tetragonal CaIn2Te4 (I422) was studied in r2SCAN+rVV10 (remark: without LO-TO splitting), where its highest Γ-point phonon frequency equals 199 cm⁻¹.
Within r2SCAN+rVV10, alpha-zirconium nitride iodide (Pmmn) (remark: without LO-TO splitting) is found to have a highest Γ-point phonon frequency of 635 cm⁻¹.
Within r2SCAN+rVV10, Ag3AuSe2 (I4132) (remark: without LO-TO splitting) is found to have a highest Γ-point phonon frequency of 211 cm⁻¹.
Within r²SCAN, monoclinic potassium tetratungstate (C2) (remark: without LO-TO splitting) is found to have a highest Γ-point phonon frequency of 971 cm⁻¹.
cubic Cs2LiInF6 (Fm-3m) was studied in r²SCAN (remark: without LO-TO splitting), where its highest Γ-point phonon frequency equals 455 cm⁻¹.
Within r2SCAN+rVV10, wurtzite cadmium selenide (remark: without LO-TO splitting) is found to have a highest Γ-point phonon frequency of 188 cm⁻¹.
Within r²SCAN, monoclinic LiCdInO3 (C2/c) (remark: without LO-TO splitting) is found to have a highest Γ-point phonon frequency of 538 cm⁻¹.
CaCuP (P63/mmc) was studied in HSE06 (remark: without LO-TO splitting), where its highest Γ-point phonon frequency equals 293 cm⁻¹.
α-bismuth triborate (C2) was studied in r²SCAN (remark: without LO-TO splitting), where its highest Γ-point phonon frequency equals 1476 cm⁻¹. Experimentally, it has a highest zone-centre phonon of 1484 cm⁻¹ (single crystal, 300 K, polarized infrared reflectivity).
Within r2SCAN+rVV10, trigonal LuCuTe2 (P3m1) (remark: without LO-TO splitting) is found to have a highest Γ-point phonon frequency of 171 cm⁻¹.
Within r2SCAN+rVV10, rhombohedral NaCaF3 (R3c) (remark: without LO-TO splitting) is found to have a highest Γ-point phonon frequency of 417 cm⁻¹.
tetragonal KAuTe2 (P4/mbm) was studied in r2SCAN+rVV10 (remark: without LO-TO splitting), where its highest Γ-point phonon frequency equals 182 cm⁻¹.
Within r2SCAN+rVV10, Tl3BiBr6 (P42/m) (remark: without LO-TO splitting) is found to have a highest Γ-point phonon frequency of 168 cm⁻¹.
cubic Ba4PtS3 (Pm-3m) was studied in r²SCAN (remark: without LO-TO splitting), where its highest Γ-point phonon frequency equals 173 cm⁻¹.
Within r²SCAN, orthorhombic OsSbAs (Pmn2_1) (remark: without LO-TO splitting) is found to have a highest Γ-point phonon frequency of 284 cm⁻¹.
sulvanite Cu3NbTe4 (P-43m) was studied in r2SCAN+rVV10 (remark: without LO-TO splitting), where its highest Γ-point phonon frequency equals 264 cm⁻¹.
Within r²SCAN, monoclinic K3Bi2(AsO4)3 (C2/c) (remark: without LO-TO splitting) is found to have a highest Γ-point phonon frequency of 870 cm⁻¹.
Within r2SCAN+rVV10, tetragonal TiO(C4O4) (P4) (remark: without LO-TO splitting) is found to have a highest Γ-point phonon frequency of 1852 cm⁻¹.
monoclinic calcium metaniobate (C2/m) was studied in r2SCAN+rVV10 (remark: without LO-TO splitting), where its highest Γ-point phonon frequency equals 864 cm⁻¹. As measured, CaNb2O6 (Pbcn) has a highest zone-centre phonon of 904 cm⁻¹ (powder, FT-Raman at room temperature).
Within r²SCAN, RbBe2F5 (P321) (remark: without LO-TO splitting) is found to have a highest Γ-point phonon frequency of 976 cm⁻¹.
Within PBEsol, cubic TaRuAs (F-43m) (remark: without LO-TO splitting) is found to have a highest Γ-point phonon frequency of 247 cm⁻¹.
hexagonal CsTl(NO3)2 (P-6m2) was studied in r²SCAN (remark: without LO-TO splitting), where its highest Γ-point phonon frequency equals 1394 cm⁻¹.
orthorhombic Sr2CaICl5 (Pca2_1) was studied in r2SCAN+rVV10 (remark: without LO-TO splitting), where its highest Γ-point phonon frequency equals 267 cm⁻¹.
Within r²SCAN, cubic IrSI (F-43m) (remark: without LO-TO splitting) is found to have a highest Γ-point phonon frequency of 378 cm⁻¹.
tetragonal HgBe3Te4 (I-42m) was studied in r²SCAN (remark: without LO-TO splitting), where its highest Γ-point phonon frequency equals 486 cm⁻¹.
pyrochlore neodymium zirconate was studied in r²SCAN (remark: without LO-TO splitting), where its highest Γ-point phonon frequency equals 752 cm⁻¹.
rhombohedral rubidium tribromide (R-3m) was studied in r²SCAN (remark: without LO-TO splitting), where its highest Γ-point phonon frequency equals 170 cm⁻¹.
Within PBEsol, monoclinic Sb2SeS2 (P2_1/m) (remark: without LO-TO splitting) is found to have a highest Γ-point phonon frequency of 300 cm⁻¹.
monoclinic VO2(ClO2) (Cc) was studied in r2SCAN+rVV10 (remark: without LO-TO splitting), where its highest Γ-point phonon frequency equals 937 cm⁻¹.
Within r²SCAN, WOBr3 (C2/m) (remark: without LO-TO splitting) is found to have a highest Γ-point phonon frequency of 506 cm⁻¹.
orthorhombic K2CuNbSe4 (Fddd) was studied in r2SCAN+rVV10 (remark: without LO-TO splitting), where its highest Γ-point phonon frequency equals 328 cm⁻¹.
orthorhombic CsRb2K2F5 (Immm) was studied in r2SCAN+rVV10 (remark: without LO-TO splitting), where its highest Γ-point phonon frequency equals 284 cm⁻¹.